compound & space group & system & functional & result & measured \\
\hline
YC$_{3}$N$_{5}$ & Cm & - & r²SCAN+rVV10 & V/N 11.2 Å^3/atom & - \\
BaGa$_{5}$Si$_{3}$ & Cm & - & DFT (r2SCAN) & net spin moment 0.00 μB/atom & - \\
Cu$_{2}$TiO$_{3}$(SeO$_{3}$) & C2/c & - & r²SCAN+rVV10 & ΔH$_{f}$ -1.55 eV per atom & - \\
KTlBiF$_{6}$ & P31c & - & DFT (r2SCAN) & net spin moment 0.00 μB/atom & - \\
Ba2ZrMoO6 & P4/mmm & - & r²SCAN+U & V/N 14.2 Å^3/atom & - \\
beta-TeO$_{3}$ & - & - & hybrid DFT (HSE06) & calculated energy gap 2.93 eV & band gap = 3.25 eV (VF3-type rhombohedral (phase I, beta-TeO3), powder) \\
AgCrVSe$_{4}$ & P4$_{1}$22 & - & r²SCAN+rVV10 & density 5.84 g/cc; energy above the lowest-energy combination of other phases 29 meV atom⁻¹; E$_{coh}$ 3.91 eV per atom; electronic DOS g(E$_{F}$) 0.42 per eV per atom & - \\
FeCoAl2 & P4/mmm & (110) surface & DFT (r2SCAN) & surface energy per unit area 2.24 J m⁻² & - \\
Zn$_{3}$O$_{2}$Se & P2$_{1}$ & non-spin-polarized & r²SCAN+rVV10 & V/N 15.3 Å^3/atom & - \\
LaRhSe & P2$_{1}$3 & - & r²SCAN+rVV10 & density 7.82 g/cc; energy above the lowest-energy combination of other phases 315 meV atom⁻¹; E$_{coh}$ 5.49 eV per atom & - \\
CuSiO$_{3}$ & C2/c & - & r²SCAN+U & bulk modulus 165 GPa & - \\
Na$_{2}$CuCoF$_{7}$ & C2/c & - & r²SCAN+U & net spin moment 0.00 μB/atom & - \\